Within PBEsol+SOC, CoPd2(001) (Immm, no. 71) (16.2 Å thin film) is found to have a magnetic moment of 0.9 μB per atom.
Within HSE06, the (110) surface of Fe5Co2Pt2Ni (P4mm) (3.8 Å film) is found to have a magnetic moment of 2.2 μB per atom.
The (010) surface of Co3Si (Cmcm) (7.3 Å film) was studied in BEEF-vdW, where its magnetic moment equals 0.9 μB per atom.
Ni18Al4GaSi (I4/mmm) was studied in PBEsol, where its magnetic moment equals 0.1 μB per atom.
β-Ni2O7P2(110) (9.9 Å thin film) was studied in vdW-DF-cx (remark: not the ground state), where its magnetic moment equals 0.4 μB per atom.
Within HSE06, Co2NiPd3(11-20) (P3m1, no. 156) (3.9 Å thin film) is found to have a magnetic moment of 1.0 μB per atom.
orthorhombic Fe3B (Pnma) was studied in PBEsol, where its magnetic moment equals 1.3 μB per atom.
Co4Ir (I4/mmm, no. 139) was studied in PBEsol, where its magnetic moment equals 1.2 μB per atom.
Within HSEsol, Ni4Pd3Al (Fmmm) is found to have a magnetic moment of 0.4 μB per atom.
Within WC, BiNiO4(110) (I41md, no. 109) (7.1 Å thin film) is found to have a magnetic moment of 0.1 μB per atom.
Within PBEsol, NNi8 (Fm-3m, no. 225) is found to have a magnetic moment of 0.3 μB per atom.
In experiments on Fe0.2Ni0.8 (alloy, Fm-3m), the saturation moment per atom is 1.06 μB (magnetization below 5 K). FeNi4 (I4/m, no. 87) was studied in r2SCAN, where its magnetic moment equals 1.2 μB per atom.
Within HSE06, Co2Fe3(110) (P4/mmm, no. 123) (7.9 Å thin film) is found to have a magnetic moment of 2.5 μB per atom.
Co2IrPt(11-20) (R-3m, no. 166) (5.3 Å thin film) was studied in r2SCAN, where its magnetic moment equals 1.4 μB per atom.
Within HSE06, the (11-20) surface of Co3NiCu2 (P-6m2) (3.7 Å film) is found to have a magnetic moment of 1.2 μB per atom.
Fe3Mn2Pd (C2/m, no. 12) was studied in PBEsol (remark: doubtful), where its magnetic moment equals 0.3 μB per atom.
An atomically thin sheet of CaCl4Mn (P2/m, no. 10) (layer count 1) was studied in r2SCAN, where its magnetic moment equals 0.8 μB per atom.
CuFe2Ni2Ru (C2, no. 5) was studied in r2SCAN, where its magnetic moment equals 1.1 μB per atom.
As2Ba2Mn3O2(100) (I4/mmm, no. 139) (5.9 Å thin film) was studied in PBEsol (remark: not the ground state), where its magnetic moment equals 1.0 μB per atom.
The (100) surface of CrMnSb2O8 (Cmmm) (9.6 Å film) was studied in HSE06 (remark: not the ground state), where its magnetic moment equals 0.5 μB per atom.
AgAu2CoIn(11-20) (P3m1, no. 156) (8.7 Å thin film) was studied in r2SCAN+rVV10, where its magnetic moment equals 0.4 μB per atom.
Fe2Mn3PdPt2 (C2/m, no. 12) was studied in r2SCAN (remark: doubtful: it relaxed to a cell whose proportions differ from the given one's by over 8%), where its magnetic moment equals 2.4 μB per atom.
Ni3Pd(11-20) (R-3m, no. 166) (6.4 Å thin film) was studied in LDA, where its magnetic moment equals 0.6 μB per atom.
Within PBEsol, Co6Ga5Ge(010) (Cmmm, no. 65) (18.1 Å thin film) is found to have a magnetic moment of 0.1 μB per atom.